Computed values

When LaMnGa (P4/nmm, tetragonal) is calculated with PBEsol (remark: not the ground state), the B0 is 62 GPa.
When Cd6Se4TeS (Cm, monoclinic) is calculated with Stillinger-Weber (force field), the B0 is 52 GPa.
We ran PBEsol on Rb2MgSiSe4 (I-42m) and found that its B0 is 23 GPa.
We ran r²SCAN on AlIn3P4 (Cm, monoclinic) and found that its B0 is 73 GPa.
We ran PBEsol on Y3ZrO (Pm-3m, cubic) and found that its B0 is 81 GPa.
When In3AlSb3As (Cm, monoclinic) is calculated with PET-OMat-S (machine-learned potential), the B0 is 42 GPa.
We ran PBEsol on InGa4P5 (I-4, tetragonal) and found that its B0 is 81 GPa.
We ran HSE06 on Zr2TiRh (P4/mmm, tetragonal) and found that its B0 is 135 GPa.
We ran PBEsol on BiScO3 (R3c, rhombohedral) and found that its B0 is 112 GPa.
When ZrMoS4 (Pmmn) is calculated with GFN1-xTB (tight binding) (remark: doubtful: it relaxed to a cell whose proportions differ from the given one's by over 8%), the B0 is 52 GPa.
When ZnCN2 (R-3m) is calculated with r²SCAN+rVV10, the B0 is 129 GPa.
We ran MACE-MPA-0 (machine-learned potential) on W2CuRuIr2Rh2 (C222, orthorhombic) and found that its B0 is 317 GPa.
We ran PET-OMat-S (machine-learned potential) on Sr4SeS3 (Cmmm) and found that its B0 is 44 GPa.
When zinc-blende BeS (F-43m) is calculated with AFQMC, the B0 is 101 GPa. Measurements on it find a bulk modulus of 105 GPa.
We ran PBEsol on TaVSi2Sb2 (P4mm, tetragonal) and found that its B0 is 146 GPa.
We ran MACE-MPA-0 (machine-learned potential) on VMo (P4/nmm, tetragonal) and found that its B0 is 257 GPa.